First-principles data

Q: What does SOGGA give for ordered Hf2Se0.5S0.5 in P-6m2?
A: The density of states within about 0.2 eV of the Fermi energy is 0.454 states/eV per atom.

Q: What does DFT-PBEsol give for Cd2AgAlTe4 in I-42m (remark: without LO-TO splitting)?
A: The top zone-centre optical mode is 298 cm-1.

Task: estimate the SG4 result for Ti2CdC in P63/mmc.
Answer: volume 14.6 A^3/atom

Task: estimate the r2SCAN+rVV10 result for MnB2 in Cmmm (remark: not the ground state).
Answer: magnetization M 0.89 μ_B/atom
In the lab, MnB2 (AlB2 type, P6/mmm) shows a saturation moment per atom of 0.0633 μB.

Q: What does PET-OMat-S (machine-learned potential) give for SrRu2GeAs in I4mm?
A: The volume is 19.7 A^3/atom.

Q: What does HISS give for ordered PbSe0.5Te0.5 in P4/nmm (biaxial ε_∥ = +2.4%, (001) plane)?
A: The calculated E_g^dir is 1.029 eV and the average in-plane normal stress (+ tensile, − compressive) is 2.679 GPa.
Experimentally, unstrained PbSe0.5Te0.5 (alloy, Fm-3m) has a band gap of 0.3 eV (300 K, optical gap).

Q: What does DFT-PBEsol give for BaMg2Au2 in I4/mmm (remark: without LO-TO splitting)?
A: The top zone-centre optical mode is 257 cm-1.

Task: estimate the DFT-PBEsol result for YbNi4Au in F-43m (remark: doubtful).
Answer: volume 13.3 A^3/atom

Task: estimate the vdW-DF-cx result for Fe3CoNi in Cmcm (remark: doubtful: it includes the strain energy of another functional's geometry).
Answer: E_form 0.04 eV atom⁻¹

Q: What does DFT-PBEsol give for SrLaYAg in P4mm (remark: without LO-TO splitting)?
A: The top zone-centre optical mode is 131 cm-1.

Q: What does r2SCAN-L give for PtPd5 in P-6m2?
A: The volume is 15.4 A^3/atom.

Task: estimate the PET-OMat-S+D3(BJ) (machine-learned potential) result for stannite-type Cu2ZnGeTe4.
Answer: lowest ω_opt(Γ) (< 0 if imaginary) 46.67 cm-1, average κ_L at 300 K 7.819 W/mK, κ_lat ⊥ c at 300 K 8.395 W/mK, κ_L along the c axis at 300 K 6.668 W/mK and isotopically pure lattice thermal conductivity κ_pure at 300 K, averaged over x, y and z 8.011 W/mK
In experiments on it, the thermal conductivity is 3.8 W/(m K) (295 K, less the electrons' part, room-temperature lattice conductivity).

Task: estimate the PET-MAD-S 1.6 (machine-learned potential) result for InAl2PN2 in P3m1.
Answer: volume 15.0 A^3/atom

Q: What does DFT-r2SCAN give for ordered In0.5Ga0.5Sb in P3m1?
A: The volume is 32.0 A^3/atom.

Task: estimate the v2-sregTM result for Pt2Ni2AgIrAl6 in I4mm.
Answer: density of states within about 0.4 eV of the Fermi energy 0.337 states/eV per atom

Q: What does DFT-PBEsol give for SrPt2SiAl in I-4m2?
A: The bulk resistivity at room temperature is 16.8 uOhm cm.

Task: estimate the DFT (LDA) result for ordered SrS0.5Se0.5 in R-3m.
Answer: calculated electronic band gap 2.13 eV

Q: What does DFT (LDA) give for ordered CdS0.25Se0.25Te0.5 in R3m (biaxial ε_∥ = -0.5%, (0001) plane)?
A: The calculated electronic band gap is 0.00 eV.

Q: What does DFT-PBEsol give for Ba2MgCu in R3m?
A: The Debye temperature from elastic constants is 102.2 K.

Q: What does DFT-r2SCAN give for ordered Ge0.5Sn0.5Se in P4/mmm?
A: The E_form is -0.24 eV atom⁻¹.

Task: estimate the vdW-DF-cx result for Fe5S4 in I4/m (remark: doubtful: it includes the strain energy of another functional's geometry).
Answer: E_form -0.34 eV atom⁻¹

Task: estimate the DFT-PBEsol result for ordered Na0.5Li0.5O in P63/mmc.
Answer: direction-averaged hole mass m_h (harmonic mean) 1.411 m_e, modulus of rigidity (Hill average) 40.59 GPa, VRH Young's modulus 100.4 GPa, C11 127.3 GPa and C12 38.29 GPa

Q: What does evGW@r2SCAN give for ordered In0.4Al0.6N in R3m (external pressure of 10 GPa)?
A: The calculated E_g^dir is 2.563 eV.

Q: What does PET-OMAD-S (machine-learned potential) give for SnZn4Te2Se3 in Cm?
A: The bulk elastic modulus is 43 GPa.

Q: What does DFT-PBEsol give for CuSnBi in F-43m (external pressure of 3 GPa) (remark: without LO-TO splitting)?
A: The top zone-centre optical mode is 125 cm-1.

Task: estimate the MACE-MPA-0 (machine-learned potential) result for In4Cu4BiSb3 in P-43m.
Answer: polycrystalline P-wave velocity 3.096 km s⁻¹, shear sound speed (polycrystalline) 1.161 km s⁻¹ and Debye temperature from elastic constants 136.5 K

Task: estimate the DFT-HSE06 result for MnIr4 in I4/m (remark: not the ground state).
Answer: magnetization M 0.75 μ_B/atom

Q: What does DFT-PBEsol give for LiTlS in P3m1 (+2.25% [0001]/[1-100] shear strain) (remark: without LO-TO splitting)?
A: The top zone-centre optical mode is 374 cm-1.

Q: What does DFT-PBEsol give for ZnNi2In in P63/mmc?
A: The bulk elastic modulus is 140 GPa.

Q: What does DFT-r2SCAN give for NiCoO2 in R-3m (remark: doubtful: a missing or small moment may come from starting with too little spin, or none)?
A: The lowest ω_opt(Γ) (< 0 if imaginary) is 195.8 cm-1.

Task: estimate the DFT-r2SCAN result for SrCu2SiS3Se in P1 (biaxial ε_∥ = +0.8%, (001) plane).
Answer: maximum first-shell Se–neighbour separation r_max 2.368 Å and lattice strain perpendicular to the (001) planes -0.672 %

Task: estimate the DFT-PBEsol result for AgBiSTe in R3m (remark: doubtful: the gap is so narrow that the bands may be inverted).
Answer: direction-averaged hole mass m_h (harmonic mean) 0.219 m_e